Calculated properties

Compound & Symmetry & Case & observed & Theory & Remark & Computed band-gap energy [eV] \\
\hline
NaSrInF$_6$ & P312, No. 149 & at 2.5 GPa & - & HSEsol & - & 7.79 \\
LiY$_4$Zn$_2$Al & R-3m, No. 166 & - & - & HISS & - & 0.00 \\
solid hydrogen peroxide (HO) & P41212 & +1.6% biaxial strain in the (110) plane & - & HSE06+D3 & - & 7.28 \\
Ga$_7$P$_4$Sb$_3$ & R3m, No. 160 & on the lattice of Ga7P4As3 & - & mBEEF & doubtful: the gap is so narrow that the bands may be crossed or inverted & 0.13 \\
Ca$_2$MnO$_2$Cl$_2$ & I4/mmm, No. 139 & - & - & HSE06 & doubtful & 1.16 \\
Ni$_2$Te & P6$_3$/mmc, No. 194 & - & - & r2SCAN & - & 0.00 \\
V$_3$Zn & Cmmm, No. 65 & - & - & HSE06 & - & 0.00 \\
LaCoSb$_2$ & P4/nmm, No. 129 & - & - & HSE06 & - & 0.00 \\
InGa3P3As & Amm2 & +0.5% uniaxial strain along [001] & - & HSE06 & - & 1.69 \\
LiSn2Br5 & P-1 & on the lattice of LiSn2Cl5 & - & evGW0@r²SCAN & - & 2.71 \\
SrSn$_4$Se$_5$ & Immm, No. 71 & -1% uniaxial strain along [010] & - & mTASK & - & 0.76 \\
GaAl$_2$NP$_2$ & Cm, No. 8 & - & - & HSE06 & - & 1.21 \\
Ta$_2$VCo$_3$ & R-3m, No. 166 & - & - & LDA & - & 0.00 \\
LiZnP & F-43m, No. 216 & -1% biaxial strain in the (111) plane & unstrained LiZnP (F-43m): band gap 2.04 eV (optical measurement at room temperature) & DD-RSH-CAM & - & 1.89 \\
Ga3AlN2Sb2 & Cm & - & - & r2SCAN & - & 0.00 \\
B$_4$P$_3$Sb & Amm2, No. 38 & +1.5% uniaxial strain along [001] & - & HSEsol & - & 0.89 \\
Sc2AlN3 & I4/mmm & at 4.5 GPa & - & r2SCAN & - & 0.63 \\
Ge2BiSbSe5 & Cm & +1% uniaxial strain along [100] & - & r2SCAN & - & 0.26 \\
YBiO$_3$ & R-3, No. 148 & - & YBiO3 (defective fluorite-type cubic, Fm-3m): smallest direct gap 3.6 eV (film, spectroscopic ellipsometry and optical transmission) & HSE06 & - & 3.86 \\
SrAl$_2$Te$_4$ & Cccm, No. 66 & - & - & HSE12 & - & 2.49 \\
KCuCl$_2$ & I-42d, No. 122 & +1.5% biaxial strain in the (001) plane, other dimensions held & - & HSE06 & - & 2.94 \\
BiSBr & P2$_1$/m, No. 11 & -1.6% biaxial strain in the (100) plane & unstrained BiSBr (Pnma): optical gap 1.96 eV (optical absorption) & GW (G0W0@PBE) & - & 2.24 \\
BeSiAs$_2$ & I-42d, No. 122 & on the lattice of BeSiP2 & - & evGW0@r²SCAN & - & 1.35 \\
LiPr$_2$S$_3$H & Immm, No. 71 & - & - & r2SCAN & doubtful: the gap is so narrow that the bands may be crossed or inverted & 0.11 \\